Simulation summary

## monoclinic Cr2Yb2C3 (C2/m, monoclinic)
r²SCAN results
volume per atom: 13.3 Å3/atom

## o-MAX AlMo2TiC2
r²SCAN results
volume per atom: 12.1 Å3/atom

## rhombohedral Bi2Se2S (R-3m, rhombohedral)
r²SCAN+rVV10 results
volume per atom: 28.1 Å3/atom

## Fe0.375Ge0.625Se2 (I-42d, tetragonal), random substitutional alloy
r²SCAN+rVV10 results
volume per atom: 25.2 Å3/atom

## Ti0.25Hf0.75 (P63/mmc), random alloy
r²SCAN results
volume per atom: 21.1 Å3/atom

## monoclinic PtSbSe4 (C2/m, monoclinic)
r²SCAN+rVV10 results
volume per atom: 24.0 Å3/atom

## tetragonal manganese orthotitanate (Mn2TiO4) (P4_322, tetragonal)
r²SCAN+U results
volume per atom: 11.7 Å3/atom
experiment: volume 11.64 Å³/atom (diffraction)

## Cu2CdSnTe2.5S1.5 (I-42m, tetragonal), random substitutional alloy
r²SCAN+rVV10 results
volume per atom: 26.1 Å3/atom

## hexagonal NiMnAs (P-62m, hexagonal)
r²SCAN results
volume per atom: 13.7 Å3/atom

## Pt0.254Ni0.746 (Fm-3m, cubic), random substitutional alloy
r²SCAN results
volume per atom: 12.0 Å3/atom

## double perovskite YBa2SbO6
r²SCAN results
volume per atom: 15.0 Å3/atom

## rhombohedral Sr6YFeB6O18 (R-3, rhombohedral)
r²SCAN+U results
volume per atom: 12.3 Å3/atom